magnesium niobium oxide (MgNb<sub>2</sub>O<sub>6</sub>) (P-31m) by r²SCAN → formation energy -2.9 eV/atom; vs measured: MgNb2O6 (Pbcn): formation enthalpy = -2576 kJ/mol (powder, DSC heat of reaction of MgO with Nb2O5)
intermetallic Hf<sub>4</sub>Ta<sub>2</sub>Mo<sub>4</sub>Pb<sub>3</sub> (P4/mmm) by r²SCAN → formation energy -0.1 eV/atom